formula  space group  case  theory  remark  result  experiment
tetragonal zircon VBiO4  I41/amd, No. 141  -  PBEsol  -  volume 14.3 Å3/atom  volume = 14.63 Å³/atom (diffraction)
RuGe2  I4/mcm  -  PBEsol  -  average DOS within approximately ±0.4 eV of the Fermi level 0.533 states/eV per atom; Voigt–Reuss–Hill shear modulus 82.04 GPa; E_VRH 212.4 GPa; elastic stiffness constant C11 292.5 GPa; elastic stiffness constant C12 113.4 GPa; elastic stiffness constant C13 108.2 GPa  -
In3Co2Mn  P4/mmm, No. 123  -  rVV10  -  net magnetization 0.41 μB per atom  -
Al2PAs  P3m1  on the lattice of Ga2PAs  HSE06  -  minimum optical phonon frequency ω_min at the Γ point (imaginary modes negative) 50.54 cm^-1  -
BiYNa2Te4  P2/m, No. 10  -  LDA  doubtful  electron band mass 0.18 m₀  -
CdZr2Mg2  I4/mmm, No. 139  -  HSE06  -  calculated band gap 0.00 eV  -
Zn4CdSe4Te  R3m, No. 160  at p = 1.5 GPa  r2SCANh+SOC  -  calculated smallest direct gap 0.506 eV  -
ZrAg3NaSe4  P-43m, No. 215  -  PBEsol  -  B_0 36 GPa  -